Simulation summary

When ordered TiSi₀.₅Ge₀.₅ [Pmmm, #47] (-0.8% uniaxial strain along [100]) is calculated with DFT-PBEsol, the longest distance from Ti to its first shell of neighbours is 2.887 Å and the mean transverse strain is 0.337 %.
We ran DFT-PBEsol on ordered LiTa₀.₅Nb₀.₅O₃ [R3, #146] (-3% uniaxial strain along [0001]) (remark: doubtful) and found that its hole mass (harmonic mean over directions) is 2.708 m_e.
When unstrained BaB2TiO6 (R-3) is measured, the volume is 11.92 Å³/atom (diffraction). When dolomite-type BaB₂TiO₆ (+3% uniaxial strain along [0001]) is calculated with SevenNet-0 (machine-learned potential), the volume is 12.7 Å³/atom.
When a two-dimensional crystal of platinum ditelluride is calculated with DFT-r2SCAN, the hole mass (harmonic mean over directions) is 0.468 m_e and the mean in-plane Young's modulus of the sheet is 69.00 N/m.
We ran DFT-r2SCAN on zinc telluride and found that its energy relative to the wurtzite structure is -6.35 meV/atom.
We ran DFT-PBEsol on Cd₃Mn₂Te₅ [R-3m, #166] (remark: not the ground state) and found that its lowest optical phonon at the zone centre (negative if imaginary) is 27.07 cm⁻¹.
We ran DFT-PBE on Hf₃Bi₂S₃ [P-62m, #189] and found that its volume is 24.4 Å³/atom.
When L10 NiCu (+0.5% uniaxial strain along [110]) is calculated with MEAM (force field), the energy relative to the unstrained cell is 0.097 meV/atom and the uniaxial stress, positive in tension is 0.548 GPa.
We ran MACE-MPA-0 (machine-learned potential) on Cu₂OSe [P-6m2, #187] and found that its lowest optical phonon at the zone centre (negative if imaginary) is -30.93 cm⁻¹.
We ran DFT (LDA) on Mo3Ag [P2/m] (+1.5% uniaxial strain along [100]) and found that its longest distance from Mo to its first shell of neighbours is 3.205 Å and its mean transverse strain is -0.630 %.
We ran SevenNet-l3i5+D3(BJ) (machine-learned potential) on ordered Ga₀.₇₅Al₀.₂₅Te₀.₁₂₅Se₀.₈₇₅ [P3m1, #156] and found that its volume is 25.3 Å³/atom.
Experimentally, BaRuO3 (Pm-3m) has a saturation moment per atom of 0.16 μB (3C cubic perovskite). We ran RPBE on cubic perovskite barium ruthenate and found that its net magnetic moment is 0.42 μB/atom.